First-principles data

Compound & Space group & Theory & Cell volume per atom [Å3/atom] & experimental value \\
\hline
NiAs-type BiNi & P6_3/mmc & DFT-PBEsol & 19 & - \\
pyrite-type PtSb2 & Pa-3 & PET-OMat-S (machine-learned potential) & 23 & volume 22.28 Å³/atom (diffraction) \\
CdPbS2 & P4/mmm & DFT (LDA) & 22 & - \\
AsClGe2S2Sn2 & Pm & DFT (LDA) & 22 & - \\
ordered Cd0.5Zn0.5Se & P3m1 & DFT (LDA) & 25 & - \\
ordered FeSe0.5Te0.5 & Pmmn & DFT-PBEsol & 16 & - \\
B2 CoFe & - & DFT-PBE & 12 & volume 11.66 Å³/atom (diffraction) \\
rock-salt CZr & Fm-3m & PBE+rVV10L & 13 & volume 12.98 Å³/atom (298 K, diffraction) \\
AgNaO & I4/mmm & MACE-MPA-0+D3(BJ) (machine-learned potential) & 17 & volume 17.43 Å³/atom (diffraction) \\
scheelite SrWO4 & I41/a & DFT-r2SCAN & 15 & - \\
AlInMgO4 & R3m & SevenNet-l3i5 (machine-learned potential) & 12 & - \\
HfMoO8TiV & P2 & DFT-PBE & 12 & - \\
MnSbSe2I & C2/m & MACE-MPA-0 (machine-learned potential) & 28 & volume 27.15 Å³/atom (153 K, diffraction) \\
ordered Hf0.75Zr0.25O2 & I-42m & DFT-PBEsol & 11 & - \\
CuI & P3m1 & PET-OMAD-S+D3(BJ) (machine-learned potential) & 24 & CuI (F-43m): volume 27.74 Å³/atom (diffraction) \\
C54 TiSi2 & Fddd & DFT-PBE & 14 & volume 14.14 Å³/atom (diffraction) \\
Br3CsF3In2Rb & R3m & PET-MAD-S 1.6 (machine-learned potential) & 28 & - \\
ZrV2CN2 & P3m1 & DFT-r2SCAN & 10 & - \\
rock-salt ScN & Fm-3m & DFT-PBE & 12 & volume 11.46 Å³/atom (diffraction) \\
ordered Sn0.25Si0.125Ge0.625 & P3m1 & DFT-r2SCAN & 25 & - \\
ordered Hf0.5Zr0.5S2 & P2/m & r²SCAN+rVV10 & 23 & - \\
ordered PbMo0.5W0.5O4 & I-4 & PET-OMAD-S (machine-learned potential) & 15 & - \\
Hf2SiGeO8 & Immm & DFT-PBEsol & 10 & - \\
L12 LaPb3 & - & DFT-r2SCAN & 30 & volume 29.52 Å³/atom (diffraction) \\
ordered ZnSe0.5Te0.5 & P3m1 & Stillinger-Weber (force field) & 26 & - \\
CuPtSn2 & P-3m1 & PET-MAD-S 1.6 (machine-learned potential) & 20 & - \\
AlBa4FeNb2O12 & Amm2 & DFT-PBE & 13 & - \\
SrCu2As2 & I4/mmm & PET-MAD-S 1.6 (machine-learned potential) & 19 & - \\
MgCaO2 & R-3m & DFT-PBEsol & 11 & - \\
AlAsGaN & Pmm2 & DFT-PBEsol & 16 & - \\
Hf2ZrTiO8 & I-4 & SCAN & 11 & - \\
Ba2SbVO6 & Fm-3m & PET-OMat-S (machine-learned potential) & 14 & - \\